{"compound": "ordered Mg0.5Zn0.5O", "space_group": "P-6m2, #187", "system": "ε_biax = +3% in the (10-10) plane, all other strains zero", "lab value": "Mg0.5Zn0.5O (alloy, P63mc): band gap 4.5 eV (film)", "method": "r²SCAN", "calculated electronic band gap [eV]": 1.67}
{"compound": "MgTiRhIn", "space_group": "F-43m", "method": "GGA-PBEsol", "hole conductivity effective mass (directional harmonic mean) [m_0]": 0.936, "isotropic shear modulus μ (Hill approximation) [GPa]": 39.17, "E_Hill [GPa]": 106.8, "C11 [GPa]": 151.6, "C12 [GPa]": 120.3}
{"compound": "Rb4Li2BiSb", "space_group": "Amm2, #38", "system": "ε_[001] = +3%, uniaxial", "method": "HSE12", "calculated lowest direct bandgap [eV]": 1.372, "strain energy Es [meV atom⁻¹]": 1.794, "axial stress under uniaxial loading (tensile positive) [GPa]": 0.470}
{"compound": "ordered In0.5Al0.5P0.5Sb0.5", "space_group": "P-4m2, #115", "method": "r²SCAN", "mean atomic volume [Å³ per atom]": 27.3}
{"compound": "Ca2Co4B4ON", "space_group": "Cmmm, #65", "system": "ε_[100] = -1.2%, uniaxial", "method": "r²SCAN", "cell length a [Å]": 4.820, "length of lattice vector b [Å]": 10.36, "unit-cell parameter c [Å]": 4.886, "density [g cm⁻³]": 5.299, "mean nearest-neighbour distance [Å]": 1.823, "shortest O–X distance (X in the first shell) [Å]": 1.565}
{"compound": "ordered Mg0.25Cd0.25Zn0.5S", "space_group": "Cm, #8", "method": "r²SCAN", "lowest optical-branch frequency at the BZ center (negative for an imaginary mode) [cm⁻¹]": 56.82, "average high-frequency dielectric constant": 4.986, "orientationally averaged refractive index in the long-wavelength limit": 2.233}
{"compound": "half-Heusler TiCoAs", "method": "WC", "remark": "doubtful", "hole conductivity effective mass (directional harmonic mean) [m_0]": 1.352}
{"compound": "TiHf2V", "space_group": "F-43m, #216", "method": "r²SCAN", "remark": "doubtful", "DOS within ~0.2 eV of EF [states/eV per atom]": 0.690, "⟨vF⟩ [10⁵ m/s]": 3.450, "spin polarisation of the electronic states near the Fermi level [%]": -46.84, "maximum spin magnetic moment on a single atom [Bohr magnetons]": 2.608, "Drude plasma energy ħω_p averaged over directions [eV]": 3.531, "direction-averaged resistivity scaling figure of merit (ρ0λ) [10⁻¹⁶ Ω m²]": 15.58}
{"compound": "ordered Zn0.5Cd0.5AlI4", "space_group": "P1, #1", "method": "HSE06+D3(BJ)", "CBM effective mass [m_0]": 0.55}
{"compound": "TiClI3", "space_group": "P63mc, #186", "method": "MACE-MPA-0+D3(BJ) (machine-learned potential)", "remark": "without LO-TO splitting", "highest optical phonon frequency at Γ [cm⁻¹]": 451}
{"compound": "LaAgZn2", "space_group": "R-3m, #166", "method": "r²SCAN", "E_f [eV per atom]": -0.26}
{"compound": "InSbSSe2", "space_group": "P3m1, #156", "method": "rVV10", "lowest optical-branch frequency at the BZ center (negative for an imaginary mode) [cm⁻¹]": 36.01}